Calculated properties

DD-r2SCANH with spin-orbit coupling run on double perovskite Ba2ScTaO6 (Fm-3m) finished: offset of the lowest direct gap above the band gap computed with DD-r²SCANH = 0.00 eV
r2SCAN run on wurtz-stannite Cu2FeSiS4 finished: bulk modulus B = 85 GPa
PBEsol run on PmSmN2 (R-3m), compare: mixture (remark: 4f levels left out) finished: band gap calculated with the PBEsol functional = 0.00 eV
r2SCAN run on tetragonal KZn2PS (I4mm) finished: ρ = 3.56 g/cm3, energy above the convex hull of competing phases = 10 meV/atom
r2SCAN run on monoclinic KB2H7 (C2) finished: ρ = 0.99 g/cm3, energy above the convex hull of competing phases = 46 meV/atom, cohesion energy = 3.24 eV/atom
r2SCAN run on rhombohedral Mn2TiTaO6 (R3) finished: magnetic moment = 0.0 Bohr magnetons per atom
PBE run on Ta2Si (I4/mcm) finished: elastic shear modulus = 113 GPa, Young's modulus = 288 GPa
r2SCAN+U run on tetragonal LiMn3O4 (I-42m) finished: theoretical minimum direct band gap = 1.18 eV
r2SCAN run on BaNiPdAs2 (I4/mmm) finished: V/N = 21 Å³ per atom
r2SCAN run on Na4HgAs2 (R-3m) finished: ρ = 3.73 g/cm3, energy above the convex hull of competing phases = -42 meV/atom, cohesion energy = 2.02 eV/atom
r2SCAN run on hexagonal LaFeNi4 (P6/mmm) finished: heat of formation = -0.2 eV/atom [experimental value: LaFeNi4 (CaCu5 type, P6/mmm): formation enthalpy = -129.7 kJ/mol (298 K, calorimetry)]
r2SCAN run on tetragonal ZnAl2Te4 (I-42m) finished: V/N = 31 Å³ per atom
r2SCAN+U run on monoclinic CoPdF4 (P2_1/c) finished: largest atomic magnetic moment = 2.63 Bohr magnetons, saturation magnetization = 0.00 T, min(E_non-FM) − EFM = -41 meV per magnetic atom
r2SCAN run on NbCoGe (Pnma) finished: ρ = 8.89 g/cm3, energy above the convex hull of competing phases = 93 meV/atom, cohesion energy = 5.43 eV/atom, electronic density of states at the Fermi level N(EF) = 0.32 per eV per atom
r2SCAN+U run on monoclinic KCo2O3 (P2_1) finished: heat of formation = -1.4 eV/atom
r2SCAN run on orthorhombic LiAlF4 (C222_1) finished: magnetic moment = 0.0 Bohr magnetons per atom
HSE06 run on alpha-LiMgN (F-43m) finished: theoretical band gap = 3.5 eV [experimental value: LiMgN (alloy, Fm-3m): band gap = 3.2 eV (photoacoustic spectroscopy)]
HSE06 run on RbLiMnO2 (C2/m) finished: theoretical minimum direct band gap = 3.27 eV
G0W0 with spin-orbit coupling run on Sr4OI6 (P63mc) finished: theoretical band gap = 5.6 eV
r2SCAN run on cubic ordered RbIn0.5Ga0.5F3 (Fm-3m) finished: V/N = 18 Å³ per atom
r2SCAN run on BaTa2Se4 (Pmm2), no spin finished: ρ = 7.71 g/cm3, cohesion energy = 5.31 eV/atom
r2SCAN run on BaAl2 (I41/amd) finished: heat of formation = -0.2 eV/atom
r2SCAN run on orthorhombic NaPb2Se3 (Immm) finished: energy above the convex hull of competing phases = 35 meV/atom, electronic density of states at the Fermi level N(EF) = 0.58 per eV per atom
r2SCAN+rVV10 run on tetragonal Cs2CuMnF6 (I4/mmm) finished: heat of formation = -2.7 eV/atom